formula  space group  case  theory  remark  result  observed
Ta₂TiBi  #63  with the lattice vectors of Hf₂TiBi  SOGGA11  -  density of states within about 0.2 eV of the Fermi level 1.037 states/eV per atom  -
MoMnIrGe  #216  -  DFT-PBEsol  doubtful  magnetic moment 0.53 μB per atom  -
C₁₄H₁₆Cl₂N₂O₆  #2  under 4 GPa  rVV10  doubtful: the cell isn't fully relaxed  volume 8.1 Å³ per atom  C14H16Cl2N2O6 (P-1) at ambient pressure: volume 9.91 Å³/atom (180 K, diffraction)
Cs₄CrGeBr₁₂  #166  ε_[0001] = -1.5%, uniaxial  CHGNet 0.3.0 (machine-learned potential)  -  energy relative to the unstrained cell 0.312 meV/atom; uniaxial stress, positive in tension -0.180 GPa  -